| compound | space group | system | theory | remark | result | observed |
|---|---|---|---|---|---|---|
| W4TaHf | Cmmm, No. 65 | fixed TiTaW4 cell | HSE06 | - | calculated E_g 0.00 eV | - |
| TiW2Ta2 | C2/m, No. 12 | - | PBEsol | - | heat of formation -0.02 eV atom⁻¹ | - |
| AlRe6Ge | Pm-3, No. 200 | - | MACE-MPA-0 (machine-learned potential) | without LO-TO splitting | highest phonon wavenumber at q = 0 (without LO–TO splitting) 295 cm^-1 | - |
| CaClI | C2/m, No. 12 | pressure: 1.5 GPa | PBE0 | - | calculated E_g 6.14 eV | - |
| SnPd2Ag | P4mm, No. 99 | - | PET-OMat-S (machine-learned potential) | without LO-TO splitting | highest phonon wavenumber at q = 0 (without LO–TO splitting) 178 cm^-1 | - |
| K2TaNbO6 | Imm2 | +2% biaxial strain in the (010) plane | r2SCAN | - | unit cell dimension a 5.789 angstrom; b 7.881 angstrom; c lattice constant 5.802 angstrom; density 5.621 g/cc; average nearest-neighbour interatomic distance 2.075 angstrom; min. O–1NN distance 1.880 angstrom | - |
| Mg3Te2S | Cc | at 0.5 GPa | MACE-MPA-0 (machine-learned potential) | - | volume per atom 30.0 Å3/atom | - |
| ZrPtGe | F-43m | - | LDA+SOC | - | harmonic average of the effective mass of holes over crystal directions 0.352 m₀ | - |
| PtCuSb | F-43m, No. 216 | - | LDA | - | heat of formation -0.20 eV atom⁻¹ | - |
| AuLaO | P4/nmm, No. 129 | - | SevenNet-0 (machine-learned potential) | - | volume per atom 21.4 Å3/atom | - |
| Pb5GeSe6 | C2/m, No. 12 | - | SOGGA11-X | - | calculated lowest direct bandgap 2.201 eV | - |
| fluorite-type PtAl2 | Fm-3m | -2.4% uniaxial strain along [111] | r2SCAN | without LO-TO splitting | highest phonon wavenumber at q = 0 (without LO–TO splitting) 302 cm^-1 | - |
| CoFeTiSi | F-43m, No. 216 | - | WC | - | near-Fermi-level density of states (DOS, window half-width ≈ 0.2 eV) 0.496 states/eV per atom; Fermi velocity averaged over the Fermi surface 2.221 10⁵ m/s; electron spin polarization in an energy window around E_F 97.17 %; maximum atom-resolved spin moment 0.588 μ_B | - |
| r-BN | - | +1% (0001) biaxial strain | rev-vdW-DF2 | without LO-TO splitting | highest phonon wavenumber at q = 0 (without LO–TO splitting) 1289 cm^-1 | unstrained BN (rhombohedral, ABC stacking, R3m): highest zone-centre phonon = 1366 cm⁻¹ (powder, Raman spectroscopy) |
| ordered InP0.5As0.5 | P3m1, No. 156 | +2.4% (0001) biaxial strain, out-of-plane dimension fixed | GFN1-xTB (tight binding) | - | energy difference ΔE with respect to the unstrained lattice 12.28 meV/atom; average in-plane stress (σ_xx + σ_yy)/2 (tensile > 0) 2.873 GPa | - |
| GaRhHfMg | F-43m, No. 216 | - | revTPSS | - | volume per atom 16.5 Å3/atom | - |
| FeVY2O2Se4 | C2/m, No. 12 | - | PBEsol | - | energy relative to the composition-weighted average of YVOSe2 and YFeOSe2 in their C2/m forms -41.25 meV/atom; Poisson's ratio (Voigt–Reuss–Hill average) 0.256; longitudinal sound speed in the polycrystalline material 5.352 km s⁻¹; polycrystalline transverse sound velocity 3.067 km s⁻¹; Debye temperature from elastic constants 400.7 K | - |
| CdZn2Mg2S2Te3 | Cm, No. 8 | - | r2SCAN | - | heat of formation -0.88 eV atom⁻¹ | - |
| VNbZrN3 | P-3m1, No. 164 | - | SevenNet-l3i5 (machine-learned potential) | - | single-crystal elastic constant C44 92.76 GPa; Poisson's ratio (Voigt–Reuss–Hill average) 0.300; longitudinal sound speed in the polycrystalline material 7.587 km s⁻¹; polycrystalline transverse sound velocity 4.057 km s⁻¹; Debye temperature from elastic constants 615.8 K | - |
| Zn3Mg2S4Se | Imm2, No. 44 | - | r2SCAN+rVV10 | - | volume per atom 21.2 Å3/atom | - |
| AlGa3SeTe2S3 | Cm, No. 8 | - | r2SCAN | - | heat of formation -0.69 eV atom⁻¹ | - |
| IrZn3 | I4/mmm, No. 139 | - | MS2 | - | volume per atom 13.3 Å3/atom | - |
| PbSi5C6 | P31m, No. 157 | - | PET-MAD-S 1.6 (machine-learned potential) | - | volume per atom 11.5 Å3/atom | - |
| ZnIrMg | I4mm, No. 107 | - | PET-OMAD-S (machine-learned potential) | - | bulk elastic modulus 113 GPa | - |